DFT results

Al3Cu (space group P4/mmm), Sn_Al (next to 12 Al), 1 in 24
functional: PBEsol
density of states within about 0.4 eV of the Fermi level: 0.339 states/eV per atom

BaScAlB2O7 (space group R3)
functional: MACE-MPA-0+D3(BJ) (machine-learned potential)
formation energy: -3.06 eV/atom

NiFeB2 (space group Pmc21), (010) facet, 3.9 Å film
functional: PBE
remark: doubtful: it includes the strain energy of another functional's geometry
surface energy: 2.61 J/m2

ThBiSe (space group P4/nmm), (001) surface, 8.7 Å film
functional: r2SCAN
density of states within about 0.2 eV of the Fermi level: 0.512 states/eV per atom

CaMgSi, (010) film, about 9 Å thick, with Na for the outermost Mg
functional: PBEsol
density of states within about 0.2 eV of the Fermi level: 0.622 states/eV per atom

Zn2CdMgO4 (space group P1)
functional: PBEsol
lattice constant a: 3.303 Å
lattice constant b: 5.737 Å
lattice constant c: 5.753 Å
density: 5.356 g/cm³
mean distance to the nearest neighbour: 1.995 Å
mean distance from Cd to its 4 nearest neighbours: 2.174 Å

PdPtSi (space group F-43m), (110) facet, 4.1 Å film
functional: PBEsol
work function: 5.22 eV

TiMoN2 (space group P-3m1), O substituting for N, 1 in 18
functional: WC
density of states within about 0.4 eV of the Fermi level: 0.312 states/eV per atom

bct carbon (space group I4/mmm), neutral V_C, 32-atom cell
functional: LDA
remark: doubtful: the moment doesn't fit the electron count, so bands are partly filled on this k-mesh
net spin moment of the cell: 0.550 μB
largest spin moment on one atom: 0.069 μB

AgTe2Se (space group I4/mmm)
functional: WC
remark: doubtful: it includes the strain energy of another functional's geometry
energy of mixing from AgTe3 and AgSe3 in the Im-3m structure: -24.60 meV/atom

Sn3Sr2BaO9 (space group P-3m1)
functional: MACE-MPA-0 (machine-learned potential)
shear modulus (Hill average): 80.00 GPa
Young's modulus (Hill average): 200.8 GPa
highest zone-centre vibration of the computed cell: 735.1 cm⁻¹
Poisson's ratio (Hill average): 0.255
longitudinal speed of sound in a polycrystal: 6.183 km/s
transverse speed of sound in a polycrystal: 3.546 km/s

GeSi2C2Sn (space group P3m1), neutral V_Ge, 24-atom cell
functional: r2SCAN
density of states within about 0.4 eV of the Fermi level: 0.197 states/eV per atom

3R-MoS2 (space group R3m), sheet, 1 layer
functional: LDA
ionization potential: 6.03 eV
measured: MoS2 (2H monolayer, P63/mmc): ionisation energy = 6.02 eV (monolayer, UPS)

InGaTe2, neutral In-on-Te antisite (next to 3 Ga) in a sheet, 36-atom cell, from the pure elements
functional: PET-OMat-S+D3(BJ) (machine-learned potential)
formation energy: 1.89 eV

CrTaO4 (space group Cmmm), (100) surface, 6.5 Å film
functional: PBE
largest spin moment on one atom: 2.103 μB

2H-LiNbS2 (space group P63/mmc), (10-10) surface, 14.4 Å film
functional: PBE
remark: doubtful: it includes the strain energy of another functional's geometry
surface energy: 1.47 J/m2

MnCdTe2 (space group R3m), (11-20) facet, 6.9 Å film
functional: PBE
remark: not the ground state
largest spin moment on one atom: 4.302 μB

Pt2Rh (space group P-3m1), (0001) surface, 6.8 Å film
functional: WC
density of states within about 0.2 eV of the Fermi level: 2.213 states/eV per atom

Sr2N (strontium subnitride) (space group R-3m), (11-20) facet, 3.8 Å film
functional: PBE
remark: doubtful: it includes the strain energy of another functional's geometry
surface energy: 0.42 J/m2

Ge2Si5C (space group I-4), neutral Li_i, 32-atom cell, from the pure elements
functional: PET-OMAD-S (machine-learned potential)
formation energy: 0.29 eV

Mo3SSe5 (space group Cm)
functional: GLLB-SC
remark: doubtful
electron effective mass: 0.57 m_e

rock-salt NbC (space group Fm-3m), (001) surface, 6.7 Å film
functional: PBEsol
density of states within about 0.2 eV of the Fermi level: 0.391 states/eV per atom

NbTa2C3 (space group Immm)
functional: PET-MAD-S 1.6 (machine-learned potential)
shear modulus (Hill average): 137.8 GPa
Young's modulus (Hill average): 347.9 GPa

MgIn2Se4 (magnesium indium selenide) (space group R-3m), 2D form, 1 layer
functional: r2SCAN
electron effective mass: 0.19 m_e

TiSSe (space group P63mc), 2D form, 3 layers
functional: LDA
density of states within about 0.2 eV of the Fermi level: 0.272 states/eV per atom

WNbTaSi6 (space group P2)
functional: PBEsol
density of states within about 0.4 eV of the Fermi level: 0.300 states/eV per atom

monoclinic KO3Cl (space group P21/m), neutral V_O (2-fold site), 40-atom cell
functional: HSE06+D3(BJ)
calculated widest gap near the Fermi level: 5.371 eV
calculated gap between filled and empty levels: 5.371 eV
measured: undoped KO3Cl (P21/m): band gap = 8.0 eV (reflection and photoemission yield spectra)

MoW2Si6 (space group C222), (001) facet, 19.9 Å film
functional: PBE
surface energy: 1.97 J/m2

ordered In0.5Ga0.5S (space group P-3m1), 2D form, 2 layers
functional: HSE06@PBE
ionization potential: 6.36 eV

antifluorite diiridium phosphide
functional: LDA
remark: doubtful: it includes the strain energy of another functional's geometry
formation energy: -0.42 eV/atom

monoclinic InGaO3 (space group C2/m)
functional: PBE
calculated smallest direct gap: 1.546 eV
measured: band gap = 3.3 eV (β-Ga2O3 type, approximate)

Al4Co (space group R-3m), (10-11) facet, 7.3 Å film
functional: PBE
magnetic moment: 0.09 μB/atom